Q: What does PBEsol+D3 give for ordered GaTe₀.₅Se₀.₅ (space group R3m, rhombohedral)?
A: The computed E_g is 0.24 eV.
Experimentally, GaTe0.5Se0.5 (alloy, monoclinic, C2/m) has a band gap of 1.8 eV (nanostructure, photoluminescence).

Q: What does PBE+D3(BJ) give for ordered MoS₁.₅Te₀.₅ (space group P2₁/m, monoclinic)?
A: The computed smallest valence-to-conduction band gap at the same k-point is 1.161 eV.

Q: What does DFT (LDA) give for the (311) surface plane of Al₂Ru (space group Fm3̄m, cubic) (film 12.2 angstroms in thickness)?
A: The DOS within ~0.2 eV of E_F is 0.490 states/eV per atom.

Task: estimate the DFT (PBE) result for ordered Ge₁.₅Si₁.₅N₄ (space group R3, rhombohedral).
Answer: computed widest band gap in the vicinity of the Fermi level 3.064 eV and computed energy gap between occupied and unoccupied states 3.064 eV